First-principles data

r2SCAN+rVV10 predicts that MoO2Cl2 (space group No. 9) has a volume of 21 Å³ per atom.

WC predicts that monoclinic Ga2O3 (uniaxial [010] strain of +1%) has a volume of 11 Å³ per atom. In the lab, unstrained Ga2O3 (C2/m) shows a volume of 10.44 Å³/atom (273 K, diffraction).